We ran r²SCAN+rVV10 on hexagonal LiGeBO4 (space group P63, No. 173) and found that its cell volume per atom is 13.3 Å^3/atom. As measured, LiGeBO4 (Fmm2) has a volume of 9.97 Å³/atom (diffraction).

We ran HSE06 on orthorhombic Ga2AlN3 (space group Pmn21, No. 31) and found that its calculated bandgap is 3.56 eV. Experiment gives Ga2AlN3 (alloy, P63mc) a band gap of 4.09 eV (film, photoluminescence peak).

We ran r²SCAN+rVV10 on NaMgAs (space group P4/nmm) and found that its calculated Kane parameter Ep for the transition across the lowest direct bandgap is 7.41 eV.

When LaRh2Si2 (space group I4/mmm) is calculated with r2SCAN, the degree of current spin polarization (negative when minority-spin dominated) is 0.0 %.

When Mg2GeSe4 (space group Pnma) is calculated with r2SCAN, the calculated Eg^dir is 2.02 eV. As measured, it has a band gap of 2.02 eV (orthorhombic, single crystal).

We ran r2SCAN on tetragonal Mn3CuAg (space group P4/nmm, No. 129) and found that its √⟨v_F²⟩ is 4.17 10⁵ m/s.

When Li2TiTe3 (space group C2/m) is calculated with r2SCAN, the E_f is -0.95 eV atom⁻¹.

When tetragonal Hf3Ir (space group I-42m, No. 121) is calculated with PBEsol, the cell volume per atom is 19.6 Å^3/atom.

We ran r2SCAN on orthorhombic LiNi2ZnB2 (space group Amm2, No. 38) and found that its cell volume per atom is 10.2 Å^3/atom.

When orthorhombic Ra2SrCl6 (space group Immm, No. 71) is calculated with PBE0, the PBE0 band gap is 7.19 eV.

We ran HSE06 on rhombohedral Ca3GeS4 (space group R3m, No. 160) and found that its calculated bandgap is 1.62 eV.

When monoclinic Zr6P2O (space group C2/m, No. 12) is calculated with r²SCAN+rVV10, the degree of current spin polarization (negative when minority-spin dominated) is 0.0 %, the √⟨v_F²⟩ is 3.27 10⁵ m/s, the smallest principal plasma frequency is 1.96 eV, the resistivity–MFP product is 21.5 10⁻¹⁶ Ω m², the resistivity times electron mean free path along the axis where the product is smallest is 17.3 10⁻¹⁶ Ω m² and the worst-axis ρλ product is 42.6 10⁻¹⁶ Ω m².

When orthorhombic IrBr2F2 (space group Cmmm, No. 65) is calculated with optB86b-vdW, the E_f is -0.92 eV atom⁻¹.

When Li7Mn2O6F3 (space group C2/m) is calculated with derived from harmonic phonons (r²SCAN+U, with PBEsol+U's Born charges), the r2SCAN+U lattice heat capacity per unit volume at 298 K in the harmonic approximation is 3.78 MJ/(m³·K).

When tetragonal CsHgF (space group P4/nmm, No. 129) is calculated with HSE06, the calculated Eg^dir is 3.44 eV, the density is 5.21 g/cc and the formation energy ΔEcp relative to the most competing phases is 112 meV/atom.

We ran r2SCAN on monoclinic NaMgCd3P3 (space group Cm, No. 8) and found that its m*_DOS,e is 0.09 mₑ, its minimum directional electron effective mass is 0.08 mₑ, its m*e along the heaviest axis is 0.11 mₑ, its interband spacing to the next-higher band at the electron band edge is 1.58 eV, its hole density-of-states effective mass is 0.72 mₑ and its hole effective mass in the lightest direction is 0.15 mₑ.

We ran HSE06 on La(CN2)F (space group Cmcm) and found that its εs is 15.0.

When hexagonal tungsten diselenide (space group P-6m2, No. 187) is calculated with r²SCAN+D4, the density is 8.34 g/cc and the formation energy ΔEcp relative to the most competing phases is 23 meV/atom. Experiment gives WSe2 (P63/mmc) a density of 9.2 g/cm³.

We ran r2SCAN on cubic CaAg2 (space group Fd-3m, No. 227) and found that its electrical resistivity due to phonon scattering at 300 K in the direction of highest conductivity, calculated with r²SCAN is 12.80 μΩ-cm, its maximum-to-minimum directional resistivity ratio from the r²SCAN functional is 1, its electrical resistivity due to phonon scattering at 77 K, calculated with Ziman's formula and the r2SCAN functional is 2.66 μΩ-cm, its temperature coefficient of resistivity (TCR) due to electron-phonon scattering at 300 K, calculated with r2SCAN is 0.344 % per K, its Drude relaxation time at 300 K (r2SCAN) is 14.0 fs and its ħω_p (r²SCAN) is 5.22 eV.

We ran HSE06 on tetragonal BaMnAsF (space group P4/nmm, No. 129) and found that its calculated Eg^dir is 1.84 eV.

When tetragonal LiAlSi (space group P4/nmm, No. 129) is calculated with PBEsol, the E_f is -0.15 eV atom⁻¹.

We ran r²SCAN+rVV10 on rhombohedral sodium bismuth titanate (space group R3, No. 146) and found that its cell volume per atom is 11.6 Å^3/atom.

We ran HSE06 on rhombohedral barium azide (space group R-3m, No. 166) and found that its calculated Eg^dir is 5.27 eV.

We ran a calculation of effective masses (r²SCAN on HSE06's structure, without spin-orbit coupling) on LiZn2GaO4 (space group Pmn21) and found that its ⟨mh*⟩ (r²SCAN) is 2.23 mₑ, its m*_DOS,e is 0.31 mₑ, its minimum directional electron effective mass is 0.31 mₑ, its m*e along the heaviest axis is 0.32 mₑ, its interband spacing to the next-higher band at the electron band edge is 4.08 eV and its hole density-of-states effective mass is 2.64 mₑ.